Simulation summary

SevenNet-0 (machine-learned potential) run on trigonal WSi3C4 in P3m1, under biaxial strain of +0.75% in the (0001) plane finished: volume = 11.1 Å³/atom
GGA-PBE run on hexagonal Ge3Hf3N8 in P-6 finished: bulk modulus = 139 GPa
r²SCAN run on MgCdZn2O4 in P3m1 finished: hole mass (harmonic mean over directions) = 0.731 m_e
LDA run on ZnSnO2 in P4mm (remark: doubtful: the cell is unstable against strain in DFT) finished: elastic constant C11 = 106.9 GPa, elastic constant C12 = 101.1 GPa, elastic constant C13 = 20.42 GPa, elastic constant C33 = 30.14 GPa, elastic constant C44 = -5.61 GPa
optB88-vdW run on rhombohedral ordered Sc0.75Ga0.25N in R-3m (remark: doubtful: it includes the strain energy of another functional's geometry) finished: formation energy = -1.66 eV/atom
GGA-PBE run on rhombohedral ordered Sc0.5Al0.5N in R-3m, under biaxial strain of +1% in the (11-20) plane finished: lattice constant c = 14.97 Å, density = 4.085 g/cm³, mean distance to the nearest neighbour = 2.132 Å, shortest distance from N to its first shell of neighbours = 2.102 Å, longest distance from N to its first shell of neighbours = 2.229 Å, strain normal to the (11-20) plane = -0.443 %
GGA-PBE run on Ca3SnS in Pm-3m finished: density = 3.000 g/cm³, mean distance to the nearest neighbour = 2.877 Å, lattice constant a = 5.313 Å, mean distance from the Sn site to its 12 nearest neighbours = 3.757 Å
PBE+U run on tetragonal titanium dioxide in P42/nmc, in the unit cell of ZrO2 finished: computed band gap = 1.98 eV; vs observed: unstrained TiO2 (phase not stated): band gap = 3.22 eV
GGA-PBE run on hexagonal MgCd2Se3 in P63mc finished: elastic constant C33 = 73.04 GPa, elastic constant C44 = 13.07 GPa, Poisson's ratio (Hill average) = 0.350, longitudinal speed of sound in a polycrystal = 3.730 km/s, transverse speed of sound in a polycrystal = 1.790 km/s, elastic Debye temperature = 195.3 K
GGA-PBE run on Sn3Ge7 in Cm finished: volume = 27.4 Å³/atom
GGA-PBEsol run on orthorhombic FeCoPdMn in Pmmm (remark: doubtful) finished: density of states within about 0.2 eV of the Fermi level = 0.833 states/eV per atom
GGA-PBE run on tetragonal Al2Ir in P4/mmm finished: density = 7.899 g/cm³, mean distance to the nearest neighbour = 2.564 Å, lattice constant a = 4.286 Å, lattice constant c = 2.817 Å, mean distance from the Ir site to its 10 nearest neighbours = 2.615 Å
r²SCAN run on cubic nickel(II) sulfide in Fm-3m, under biaxial strain of -0.5% in the (001) plane finished: density of states at the Fermi level = 0.608 states/eV per atom, mean Fermi velocity = 7.239 10⁵ m/s, energy relative to the unstrained cell = 0.801 meV/atom, mean in-plane stress, positive in tension = -1.644 GPa
PET-OMat-S (machine-learned potential) run on trigonal TiTaWCo9 in P3m1, +2.4% [0001] uniaxial strain finished: volume = 11.9 Å³/atom
GGA-PBE run on monoclinic TaNb3As2P2 in Cm finished: formation energy = -0.83 eV/atom
GGA-PBE run on orthorhombic HfZrNb2O8 in C222 (remark: doubtful) finished: density of states within about 0.4 eV of the Fermi level = 0.507 states/eV per atom
HSE06@PBE run on cubic cesium strontium fluoride in Pm-3m, in the unit cell of CsHgF3 finished: computed smallest direct gap = 8.673 eV
GGA-PBEsol run on orthorhombic BST50 in Amm2 (remark: doubtful: it includes the strain energy of another functional's geometry) finished: energy relative to the Imm2 order = -6.096 meV/atom
GGA-PBE run on PbZnTe2 in P3m1 finished: mean electron effective mass = 0.33 m_e
HSE03 run on cubic perovskite lead metastannate finished: computed band gap = 2.98 eV; vs observed: PbSnO3 (Fd-3m): band gap = 2.8 eV (powder, UV-vis diffuse reflectance)
GGA-PBE run on Ge2Au2Te5 in P3m1, P3m1 order with 14% unlike pairs (remark: doubtful: it includes the strain energy of another functional's geometry) finished: energy relative to the P-3m1 order with 29% unlike pairs = -13.52 meV/atom
r2SCAN+rVV10 run on monoclinic WMoS2Se2 in Cm, under biaxial strain of -0.75% in the (100) plane finished: mean electron effective mass = 0.60 m_e
PET-MAD-S 1.6 (machine-learned potential) run on orthorhombic ordered Sn0.75Ge0.25O2 in Pmmm finished: volume = 11.4 Å³/atom
r²SCAN run on rhombohedral CuInC2O6 in R-3 (remark: doubtful: it includes the strain energy of another functional's geometry) finished: formation energy = -1.37 eV/atom